Formula & Space group & Case & Method & Remark & Result & measured \\
\hline
Al4TeSe2S & - & sheet & PBE+D3(BJ) & doubtful & electron affinity 4.08 eV & - \\
beta-manganese(IV) oxide & - & - & PBE+D3(BJ) & not the ground state; doubtful: the average over energy may be far from the value at the Fermi level itself, and can even change the other way & D(E) averaged from about 0.2 eV below to about 0.2 eV above E$_{F}$ 0.117 states/eV per atom; spin polarisation of the electronic states near the Fermi level 64.84 % & - \\
Sn$_{2}$SeTe & R-3m & - & PET-OMat-S (machine-learned potential) & - & volume per atom 30.2 Å³ per atom & - \\
MnPS3 & C2/m & +0.75% uniaxial strain along [010] & rev-vdW-DF2 & - & theoretical band-gap energy 0.95 eV & unstrained MnPS3 (C2/m): band gap = 3.0 eV \\
LaBiO3 & R3c & +1% uniaxial strain along [0001] & PBEsol & - & strain energy per atom 0.133 meV per atom; stress along the uniaxial loading direction (positive for tension) 0.450 GPa & - \\
In$_{2}$AlN$_{3}$ & Cmc2$_{1}$ & -2.4% biaxial strain parallel to (100) & PW91 & - & electron effective mass 0.13 m_0 & - \\
half-Heusler HfPtGe & - & - & PBE & doubtful & electron effective mass 0.27 m_0 & - \\
cubic SrVO$_{3}$ & Pm-3m & - & PBEsol & - & D(E) averaged from about 0.2 eV below to about 0.2 eV above E$_{F}$ 0.312 states/eV per atom; largest local spin magnetic moment μ$_{spin}$ 0.000 μ_B & - \\
PtPb & P6$_{3}$/mmc & +1% (10-10) biaxial strain, out-of-plane dimension fixed & PBEsol & - & D(E) averaged from about 0.2 eV below to about 0.2 eV above E$_{F}$ 0.503 states/eV per atom; mean Fermi velocity ⟨v$_{F}$⟩ 7.695 10⁵ m/s; strain energy per atom 2.816 meV per atom; average in-plane normal stress (+ tensile, − compressive) 2.482 GPa & - \\
La$_{4}$ZrSi$_{2}$O$_{12}$ & R-3 & -0.8% biaxial strain parallel to (0001) & r2SCAN & - & lattice strain Δd/d$_{0}$ of the (0001) planes 0.621 % & - \\
PbGeSi4N8 & Pm & - & r2SCAN & - & volume per atom 11.8 Å³ per atom & - \\
VW$_{2}$N$_{3}$ & R32 & R32 ordered phase, 58% dissimilar pairs & PET-OMAD-S (machine-learned potential) & - & C$_{44}$ 149.1 GPa; largest normal-mode wavenumber at the simulation cell's Brillouin-zone center 597.6 1/cm; ΔE relative to the R32 ordered structure (67% unlike pairs) 7.619 meV per atom & - \\
ThPtPb & P-62m & - & r2SCAN+rVV10 & - & formation energy per atom -0.85 eV/atom & - \\
Mg$_{7}$S$_{6}$Se & Imm2 & - & LAK & - & electron effective mass 0.29 m_0 & - \\
YSc$_{6}$InN$_{8}$ & Pmm2 & +1.5% biaxial strain parallel to (001) & PBE & doubtful: the gap is so narrow that the bands may be inverted & directionally averaged hole effective mass (harmonic mean) 0.404 m_0 & - \\
jacobsite (manganous ferrite) & - & - & LDA & - & net magnetic moment μ 0.68 Bohr magnetons per atom & saturation moment per atom = 0.641 μB (spinel, polycrystal, 4.1 K, quenched from 1150 C) \\